DFT results

Calculations on KAsF6 (space group R-3) (uniaxial strain ε = -1.5% along [0001]) with DFT-r2SCAN yield an energy relative to the unstrained structure of 0.430 meV/atom and a uniaxial stress (+ tensile, − compressive) of -0.693 GPa.
With GLLB-SC, we obtain for GaSF (space group R3m) (at 6 GPa) a computed bandgap energy of 5.59 eV.
With PET-OMat-S (machine-learned potential), we obtain for CoPdSn2 (space group P-3m1) a single-crystal elastic constant C44 of 72.91 GPa, an isotropic Poisson ratio (VRH) of 0.329, a longitudinal sound velocity vl (polycrystalline) of 4.320 km s⁻¹, a transverse acoustic velocity vT in polycrystalline form of 2.183 km s⁻¹ and a Debye temperature (elastic) of 273.6 K.
Calculations on Ba2CoGa (space group R3m) (uniaxial strain ε = +1% along [11-20]) with rev-vdW-DF2 yield a cell volume per atom of 34.4 Å^3/atom.
Calculations on Heusler TiPd2Sn with DFT (LDA) yield a lowest optical phonon frequency at Γ (imaginary shown as negative) of 88.70 1/cm.
Calculations on Zr4Nb4SnGe3 (space group Amm2) with PET-OMat-S (machine-learned potential) yield a cell volume per atom of 19.5 Å^3/atom.
With DFT-PBEsol, we obtain for MnFeO3 (space group R3) a spin polarization around the Fermi energy of -5.24 %, an arithmetic mean of the Voigt and Reuss shear moduli of 65.48 GPa, a VRH Young's modulus of 170.2 GPa, a maximum local spin moment of 3.361 μB, an isotropic Poisson ratio (VRH) of 0.300 and a longitudinal sound velocity vl (polycrystalline) of 6.417 km s⁻¹.
With DFT-PBEsol, we obtain for ZrIn3 (space group I4/mmm) a N(E) within ~0.2 eV of EF of 0.355 states/eV per atom and a ⟨vF⟩ of 6.297 10⁵ m/s.
Measurements on unstrained GaS (3-layer polytype, R-3m) find a = 3.605, c = 23.45 Å (powder X-ray diffraction). Measurements on unstrained GaS (hexagonal, P63/mmc) find a density of 3.75 g/cm³. Calculations on GaS (space group R-3m) (-1% uniaxial strain along [11-20]) with r2SCAN+D3(BJ) yield a cell parameter along the c axis of 23.21 Å, a crystal density of 3.953 g/cm³, a mean nearest-neighbour (NN) spacing of 2.322 Å, a shortest S nearest-neighbour distance of 2.322 Å, a maximum distance from S to its first-shell neighbors of 2.330 Å and a mean lateral strain ε_lat of 0.205 %.
Calculations on Ti2VNi (space group P4/mmm) with HISS yield a lowest optical phonon frequency at Γ (imaginary shown as negative) of 162.0 1/cm.
Calculations on Co4Si (space group I4/m) with DFT-PBEsol yield a lowest optical phonon frequency at Γ (imaginary shown as negative) of 191.8 1/cm.
With DFT-HSE06, we obtain for TaAuPtNi (space group I-4m2) (remark: doubtful: it includes the strain energy of another functional's geometry) a formation energy per atom of -0.34 eV atom⁻¹.
With HISS, we obtain for Hf2Se (space group P6_3/mmc) a lowest optical phonon frequency at Γ (imaginary shown as negative) of 77.20 1/cm.
Experiment gives SiS2 (bulk chain structure of edge-sharing tetrahedra, Ibam) a highest zone-centre phonon of 630 cm⁻¹ (Raman). With r2SCAN+D3(BJ), we obtain for CdI2-type SiS2 (remark: without LO-TO splitting) a maximum zone-center phonon frequency (no LO-TO splitting) of 579 1/cm.
With WC, we obtain for Ga3PAs2 (space group P3m1) (uniaxial strain ε = +0.5% along [0001]) a computed bandgap energy of 0.66 eV.
Calculations on Ag2ZnSiO4 (space group Pc) ((001) plane strained biaxially by -1.5%) with rVV10 yield a computed bandgap energy of 0.50 eV.